## In3GaAl2N6 (R3), neutral In vacancy, 24-atom cell, from the pure elements
LDA results
remark: doubtful: it includes the strain energy of another functional's geometry
E$_{f}$: 6.49 eV

## MnGaSn, slab model of the (001) surface, ~12 Å thick, outermost Sn replaced by Ge
HSE06 results
calculated band gap: 0.00 eV

## LaAuCuGa$_{2}$ (P4/nmm)
PBEsol results
lowest zone-centre optic mode frequency (negative when imaginary): 61.00 cm^-1

## HfCr$_{6}$P$_{4}$ (P$\bar{6}$m2), As substitutional on P (AsP) (6-fold site), 1 out of 12
r2SCAN results
electronic DOS in a window of about ±0.4 eV centered on the Fermi energy: 0.550 states/eV per atom
near-E$_{F}$ spin polarization: 0.07 %
total spin moment per cell: 32.54 Bohr magnetons
maximum local spin moment: 2.168 Bohr magnetons

## PbSO (P2$_{1}$3)
PBEsol results
cell volume per atom: 17.7 Å^3/atom

## CsInF$_{3}$ (R$\bar{3}$)
r2SCAN results
cell volume per atom: 20.7 Å^3/atom

## TaNbAsP (P1), neutral P monovacancy (VP) (site 1 of 2), 24-atom supercell, referenced to the pure elements
PET-OMat-S (machine-learned potential) results
E$_{f}$: 4.22 eV

## (11$\bar{2}$0) CsTlTe surface (P3m1), 12.4 Å thick
PET-MAD-S 1.6 (machine-learned potential) results
γ$_{surf}$: 0.16 J/m²

## PdNiGe2 (P21/m), (010) surface, 7.0 Å film
r2SCAN results
γ$_{surf}$: 1.38 J/m²

## (001) scheelite-type scandium vanadate surface (I4$_{1}$/a), 7.9 Å thick
HISS results
calculated band gap: 4.76 eV
measured: bulk ScVO4 (I41/amd): optical gap = 3.49 eV (77 K, lowest band of the luminescence excitation spectrum)

## AgZn$_{2}$AlS$_{4}$ (I$\bar{4}$2m)
LDA results
bulk modulus B$_{0}$: 82 GPa

## TiFe$_{2}$Rh, slab model of the (110) surface, ~8 Å thick, outermost Fe replaced by Os
PBEsol+SOC results
net magnetization: 0.67 μB/atom

## CdZn3S3Se (P3m1), neutral S vacancy (site 3 of 6), 48-atom cell, from the pure elements
PBEsol results
E$_{f}$: 3.40 eV

## ordered Ge$_{0.4}$Si$_{0.6}$C (Imm2), neutral antisite C on the Ge sublattice (CGe) (next to 2 C), 50-atom simulation cell
r2SCAN results
electronic DOS in a window of about ±0.4 eV centered on the Fermi energy: 0.068 states/eV per atom

## KAcSeTe (R3m), Cl substitutional on Se (ClSe), 1 out of 7
DD-r²SCANH results
calculated largest eigenvalue gap in the neighborhood of the Fermi level: 2.610 eV
total spin moment per cell: 1 Bohr magnetons
maximum local spin moment: 0.067 Bohr magnetons

## Zr$_{3}$Pd$_{2}$NiAl$_{3}$ (P$\bar{6}$2m)
PBEsol results
cell volume per atom: 16.8 Å^3/atom

## HgInCl (I4/mmm), Cd substituting for In, 1 in 10
HSE06 results
electronic DOS in a window of about ±0.4 eV centered on the Fermi energy: 0.110 states/eV per atom

## Zr$_{2}$Cu$_{2}$Si$_{2}$AsP (P4mm), Mn substitutional on Cu (MnCu), 1 out of 8
PBEsol results
electronic DOS in a window of about ±0.4 eV centered on the Fermi energy: 0.259 states/eV per atom
near-E$_{F}$ spin polarization: -20.09 %
total spin moment per cell: 2.814 Bohr magnetons
maximum local spin moment: 2.458 Bohr magnetons

## (11$\bar{2}$0) BaAuGe surface (P$\bar{6}$m2), 6.7 Å thick
r2SCAN results
calculated band gap: 0.00 eV

## Ti$_{4}$Mn$_{3}$Fe (P4/mmm), Zr substitutional on Ti (ZrTi) (next to 8 Mn), 1 out of 16
r2SCAN results
remark: doubtful
unit-cell parameter a: 3.031 angstrom
unit-cell edge length c: 12.14 angstrom
mean distance between the dopant and its 8 nearest neighbours: 2.700 angstrom
per-atom volume change ΔV/V$_{0}$: 2.861 %

## NiAs-type TiSe (P63/mmc), Fe substituting for Ti, 1 in 18
PBEsol results
electronic DOS in a window of about ±0.4 eV centered on the Fermi energy: 0.663 states/eV per atom
near-E$_{F}$ spin polarization: -2.27 %
total spin moment per cell: 2.799 Bohr magnetons
maximum local spin moment: 2.582 Bohr magnetons

## La$_{2}$Pd$_{3}$ZnSn$_{4}$ (C222), Ag substitutional on Pd (AgPd) (5-fold site), 1 out of 9
BEEF-vdW results
substitution energy: 1.17 eV

## ZrAuIn, slab model of the (10$\bar{1}$0) surface, roughly 12 angstroms thick, using the ordered phase's crystallographic axes, outermost gold atoms replaced by copper
r2SCAN results
net magnetization: 0.12 μB/atom

## Sr$_{2}$LuWO$_{6}$ (C2/m), neutral Sr monovacancy (VSr), 30-atom simulation cell
PBEsol results
electronic DOS in a window of about ±0.4 eV centered on the Fermi energy: 0.243 states/eV per atom

## Zr$_{3}$SSe$_{3}$Te$_{2}$ (P3m1), P substitutional on Te (PTe) (site 1 of 2), 1 out of 8
r²SCAN+D3(BJ) results
electronic DOS in a window of about ±0.4 eV centered on the Fermi energy: 0.184 states/eV per atom

## ordered As$_{2}$S$_{1.5}$Te$_{1.5}$ (Cm), freestanding sheet, 1 monolayer
rev-vdW-DF2 results
remark: doubtful
ionization energy: 6.17 eV

## Hg$_{2}$MgZnSe$_{4}$ (I$\bar{4}$)
HSE12s results
calculated band gap: 1.45 eV

## (110) half-Heusler HfPtPb surface (F$\bar{4}$3m), 11.3 Å thick
LDA results
remark: doubtful: it includes the strain energy of another functional's geometry
γ$_{surf}$: 1.83 J/m²

## (11$\bar{2}$0) Ti$_{2}$VMoC$_{4}$ surface (R3m), 6.0 Å thick
PBEsol results
E$_{vac}$ − E$_{F}$: 4.11 eV

## Cs$_{8}$Ag$_{3}$AuBi$_{4}$ (C2/m)
PBEsol results
remark: doubtful
orientationally averaged effective hole mass (harmonic average): 1.341 m0

## Ta$_{2}$WMn (Fm$\bar{3}$m)
PBEsol results
bulk modulus B$_{0}$: 254 GPa

## Ba2ZrRuO6 (I4/mmm), N substituting for O, 1 in 18
r2SCAN results
substitution energy: 3.76 eV